Crystal  Symmetry  Case  Method  Remark  Result  experiment
tetragonal ThAsS  No. 129  (1 0 1) surface plane, 14.3 Å thin film  r²SCAN+D4  -  work function 3.89 eV  -
cubic Laves phase TiCo2  -  -  MACE-MPA-0 (machine-learned potential)  -  energy of formation -0.31 eV/atom  -
hexagonal MgLu2B6  No. 191  -  r²SCAN  -  volume 10.7 Å³/atom  -
orthorhombic ordered Hf1.5Ti0.5N  No. 38  neutral Hf vacancy (site 1 of 2), 24-atom host supercell  DFT-LDA  -  density of states within about 0.4 eV of the Fermi level 0.570 states/eV per atom  -
orthorhombic Mg6Ir  No. 63  -  optB88-vdW  -  density of states within about 0.4 eV of the Fermi level 0.450 states/eV per atom  -
hexagonal V2WMoS8  No. 187  neutral Mo on the vanadium site, 36-atom host supercell  optPBE-vdW  -  density of states within about 0.4 eV of the Fermi level 0.312 states/eV per atom; spin polarisation near the Fermi level -10.73 %; net spin moment of the cell 2.429 μB; largest spin moment on one atom 0.763 μB  -
trigonal Hf2CuZn6  No. 164  (10-10) surface plane, 9.2 Å thin film  PET-OMat-S (machine-learned potential)  -  surface energy 1.28 J/m2  -
Gd2Co2B3C  P1  -  PET-OMat-S (machine-learned potential)  -  transverse speed of sound in a polycrystal 2.790 km/s; elastic Debye temperature 391.0 K  -
monoclinic Mg3Zn2CdSe3Te3  No. 8  -  HSE  -  hole mass (harmonic mean over directions) 0.298 m_e; energy of mixing from MgCdSeTe and MgZnSeTe in the R3m structure -1.275 meV/atom  -
tetragonal RhPt4  No. 87  -  r²SCAN  -  lattice constant a 6.195 Å; lattice constant c 3.914 Å; density 19.53 g/cm³; mean distance to the nearest neighbour 2.759 Å; shortest distance between two atoms 2.758 Å  -
monoclinic YGaI4  No. 12  sheet, 3 monolayers  HSE  -  electron affinity 3.68 eV  -
tetragonal BaSn2Ge2  No. 139  (1 0 0) surface plane, 9.8 Å thin film  r²SCAN  doubtful  density of states within about 0.2 eV of the Fermi level 0.426 states/eV per atom  -
trigonal Sc3URe8  No. 156  -  DFT-LDA  -  density of states within about 0.4 eV of the Fermi level 1.157 states/eV per atom; spin polarisation near the Fermi level 6.88 %; largest spin moment on one atom 0.521 μB  -
rhombohedral Ga2AlB2As5  No. 160  (11-20) surface plane, 5.6 Å thin film  HSEsol  doubtful: it includes the strain energy of another functional's geometry  surface energy 0.75 J/m2  -
Hf3Mn2Ag  P4/mmm  (110) surface, 6.6 Å film  GGA-PBEsol  -  net moment 0.41 μB/atom  -
monoclinic Mo4SSeTe6  No. 8  neutral Te on the Mo site (site 3 of 4), 24 atoms per supercell, pure elements as reference  rVV10  -  defect formation energy 3.23 eV  -
tetragonal SrS3 (strontium trisulfide)  No. 113  (1 0 0) surface plane, 6.7 Å thin film  HSE  -  ionization energy 6.02 eV  -
rhombohedral Ga2Al2NP3  No. 160  (11-20) surface plane, 9.2 Å thin film  HISS  -  computed smallest direct gap 2.540 eV  -
CuS  F-43m  -  GGA-PBEsol  -  volume 16.8 Å³/atom  CuS (P63/mmc): volume 16.97 Å³/atom (diffraction)
SnGeSe2  P3m1  neutral Se vacancy (site 3 of 6), 36-atom cell, from the pure elements  PET-MAD-S 1.6 (machine-learned potential)  -  defect formation energy 2.12 eV  -
ThSi2-type yttrium disilicide  No. 141  Re dopant on a Si site, sublattice concentration 1/20  r²SCAN  -  lattice constant a 4.092 Å; lattice constant c 13.85 Å; mean distance from the doped site to its 3 nearest neighbours 2.305 Å; change in volume per atom 0.919 %  -
Zr3Pd2In  P4/mmm  Pb substituting for In, 1 in 4  rMS-RPBEl  -  density of states within about 0.4 eV of the Fermi level 0.846 states/eV per atom  -
monoclinic TaNbMoP3  No. 8  (0 1 0) surface plane, 6.5 Å thin film  AM05  -  density of states within about 0.2 eV of the Fermi level 0.746 states/eV per atom  -
orthorhombic InTeS  No. 63  (1 1 0) surface plane, 11.3 Å thin film  r²SCAN  -  work function 5.00 eV  -
hexagonal Sr2Mg6Sn3  No. 189  (10-10) surface plane, 22.4 Å thin film  vdW-DF2  -  work function 3.63 eV  -
orthorhombic PdHgRh2O6  No. 65  N dopant on an O site (2-fold site), sublattice concentration 1/18  GGA-PBEsol  -  substitution energy 2.50 eV  -
Pt9CuZn2  P4/mmm  Ga substituting for Zn, 1 in 8  r²SCAN  -  lattice constant a 3.888 Å; lattice constant c 11.64 Å; mean distance from the doped site to its 12 nearest neighbours 2.749 Å; change in volume per atom 0.108 %  -
MgCu6Si2  P4/mmm  neutral Si vacancy, 36-atom cell  r²SCAN  -  mean outward shift of the defect site's first shell of neighbours -0.140 Å; largest shift of a host atom 0.304 Å  -
L12 Pd3Sn  No. 221  Pt dopant on a Pd site, sublattice concentration 1/24  HSE  -  computed gap between filled and empty levels 0.000 eV  -
Hf2NbGa  -  (110) film, thickness ≈ 7 Å  DFT-LDA  -  work function 4.63 eV  -
tetragonal SrPtGa3  No. 107  -  PET-OMat-S (machine-learned potential)  -  lowest optical phonon at the zone centre (negative if imaginary) 68.00 cm⁻¹  -
monoclinic Sn3Sb4  No. 12  Bi dopant on a Sn site (site 1 of 3), sublattice concentration 1/18  r²SCAN-L  doubtful: it includes the strain energy of another functional's geometry  substitution energy 0.23 eV  -